We ran DFT-r2SCAN on rhombohedral Sc₂Hf₂B₇H [R3̄m] and found that its ΔE_f is -0.97 eV per atom.
We ran DFT-r2SCAN on ZrMoGa4 [C2/m] and found that its ΔE_f is -0.31 eV per atom.
When orthorhombic Ti₃Ta₁₃Hg₄ [Pmm2] is calculated with DFT-PBEsol, the ΔE_f is -0.02 eV per atom.
When tetragonal TiV₂Tc₂ [P4/mmm] is calculated with DFT-r2SCAN, the ΔE_f is -0.46 eV per atom.
When orthorhombic iridium monosilicide is calculated with DFT-r2SCAN, the ΔE_f is -0.73 eV per atom. When it is measured, the formation enthalpy is -0.667 eV per atom.
When SiS2 [P42/nmc] is calculated with DFT-r2SCAN, the ΔE_f is -0.69 eV per atom. Experiment gives SiS2 (Ibam) a formation enthalpy of -250.6 kJ/mol (298 K).
We ran DFT-r2SCAN on monoclinic NaSi₆N₄ [Cc] and found that its ΔE_f is -0.81 eV per atom.
We ran DFT (LDA) on Zr3Ni3InSb2 [Imm2] and found that its ΔE_f is -0.73 eV per atom.
We ran DFT-r2SCAN on hexagonal Cs₃Bi₇O₉Te₃ [P6₃cm] and found that its ΔE_f is -1.12 eV per atom.
When B19 MoPt is calculated with DFT-r2SCAN, the ΔE_f is -0.35 eV per atom.
When tetragonal BaAg₂GeS₄ [I4̄2m] is calculated with r2SCAN+rVV10, the ΔE_f is -0.94 eV per atom.
We ran r2SCAN+rVV10 on cubic La₂Te₂O₇ [Fd3̄m] and found that its ΔE_f is -2.28 eV per atom.
When monoclinic Mg₁₅V₂O₁₈ [C2] is calculated with r2SCAN+U, the ΔE_f is -2.96 eV per atom.
When PtTl6Se2 [R-3] is calculated with r2SCAN+rVV10, the ΔE_f is -0.27 eV per atom.
We ran DFT-r2SCAN on Heusler LuCo₂Sn and found that its ΔE_f is -0.29 eV per atom.
We ran HSEsol on tetragonal Ba₄Lu₃HO₇I₂ [I4mm] and found that its ΔE_f is -2.88 eV per atom.